Within DFT-PBEsol, SnSi2CGe2 in Imm2, orthorhombic ((001)-plane biaxial strain: -1.2%) is found to have a longest Si bond length in the first coordination shell of 2.338 angstrom and a lattice strain perpendicular to the (001) planes of 1.190 %.

Within PBE+D3(BJ), CdMgTe2 in P3m1 (+0.8% biaxial strain in the (0001) plane) is found to have an average volume per atom of 33.9 Å³/atom.

TiWO5 in Pmn2_1, orthorhombic was studied in PET-OMat-S (machine-learned potential), where its arithmetic mean of the Voigt and Reuss shear moduli equals 60.09 GPa, its Hill Young's modulus EH equals 160.0 GPa, its highest Gamma-point phonon wavenumber of the calculated cell equals 945.4 cm^-1, its Poisson's ratio (Hill) equals 0.331, its longitudinal sound speed in the polycrystalline material equals 6.609 km/s and its transverse acoustic velocity vT in polycrystalline form equals 3.321 km/s.

TiAl in P4/nmm, tetragonal was studied in DFT (r2SCAN), where its DOS within ~0.2 eV of EF equals 0.927 states/eV per atom and its mean magnitude of the group velocity on the Fermi surface equals 2.973 10⁵ m/s.

Ga2S2Te in I4_1md, tetragonal ((001)-plane biaxial strain: +2.4%) was studied in HSE06@PBE, where its calculated band gap Eg equals 2.94 eV.

K2Te in Fm-3m (+4.5% shear strain between [001] and [110]) was studied in DFT (LDA) (remark: doubtful), where its hole conductivity effective mass (directional harmonic mean) equals 2.142 m0.

Within PBE+D3(BJ), trigonal Se ((0001)-plane biaxial strain: +1.6%) is found to have an average electron effective mass of 0.12 m0.

Within SevenNet-0 (machine-learned potential), BaSnZr2O6 in Pmm2, orthorhombic is found to have an arithmetic mean of the Voigt and Reuss shear moduli of 55.91 GPa, a Hill Young's modulus EH of 143.9 GPa, a Poisson's ratio (Hill) of 0.287, a longitudinal sound speed in the polycrystalline material of 5.694 km/s, a transverse acoustic velocity vT in polycrystalline form of 3.112 km/s and a Debye temperature derived from elastic moduli of 415.5 K.

Within PET-OMAD-S (machine-learned potential), SnSF2 in P4/mmm, tetragonal is found to have a C44 of 21.51 GPa, a Poisson's ratio (Hill) of 0.260, a longitudinal sound speed in the polycrystalline material of 5.371 km/s, a transverse acoustic velocity vT in polycrystalline form of 3.058 km/s and a Debye temperature derived from elastic moduli of 367.4 K.

Within PBE+U, Li5V2Fe5O12 in C2, monoclinic is found to have a lattice parameter a of 5.154 angstrom, a length of lattice vector b of 9.077 angstrom, a unit-cell parameter c of 9.973 angstrom and an angle β between the conventional lattice vectors a and c of 100.2 °.

ZnSnN2 in P3m1, trigonal was studied in revPBE, where its formation energy equals 0.14 eV per atom.

MgCd3Zn2S6 in P3m1, trigonal (+1.5% [1-100] uniaxial strain) was studied in HSE06@PBE, where its calculated Eg (direct) equals 2.234 eV.

Within optB88-vdW, Nb2AsP in Imm2 (+3.6% shear strain between [100] and [010]) (remark: doubtful) is found to have a DOS within ~0.2 eV of EF of 0.202 states/eV per atom.

Mg2PCl in P-6m2, hexagonal was studied in DFT-PBEsol, where its average electron effective mass equals 0.28 m0.

Within Tersoff (force field), wurtzite BeO in P6_3mc, hexagonal ((10-10)-plane biaxial strain: +0.8%) (remark: without LO-TO splitting) is found to have a highest-frequency Γ mode without LO–TO splitting of 1181 cm^-1. Measurements on unstrained BeO (bromellite, P63mc) find a highest zone-centre phonon of 1097 cm⁻¹ (Raman).

zinc-blende ZnS was studied in Stillinger-Weber (force field), where its energy relative to the P63mc phase equals -0.03 meV atom⁻¹.

SrPbAsI in Pmm2 was studied in hybrid DFT (HSE06), where its calculated band gap Eg equals 0.70 eV.

Within DFT-PBE, SiSn in C2/c (+1% biaxial strain in the (001) plane, other dimensions held) is found to have an avg. NN distance rNN of 2.522 angstrom, a min. Si–1NN distance of 2.399 angstrom and a longest Si bond length in the first coordination shell of 2.649 angstrom.

MgSn5O6 in P4mm, tetragonal was studied in HSE03, where its calculated band gap Eg equals 0.97 eV.

Within DFT (r2SCAN), Pb2SnZrO6 in Fm-3m, cubic is found to have a lattice parameter a of 8.231 angstrom, a mass per unit volume of 8.579 g cm⁻³ and an avg. NN distance rNN of 2.218 angstrom.

Within PBE+U, Eu2Mg7Pr2Ge6 in C2/m, monoclinic is found to have an average volume per atom of 23.8 Å³/atom.

Within DFT (LDA), CsKWF6 in P4_2/mmc, tetragonal is found to have a mass per unit volume of 5.292 g cm⁻³, an avg. NN distance rNN of 2.172 angstrom, a lattice parameter a of 6.099 angstrom and a unit-cell parameter c of 7.927 angstrom.

Within DFT (r2SCAN), delafossite InAgO2 in R-3m is found to have an average volume per atom of 14.8 Å³/atom. When it is measured, the volume is 14.63 Å³/atom (diffraction).

Ba2TiSnO6 in P4/mmm (-1.2% uniaxial strain along [001]) was studied in DFT (r2SCAN), where its mean transverse strain ε_trans equals 0.308 %.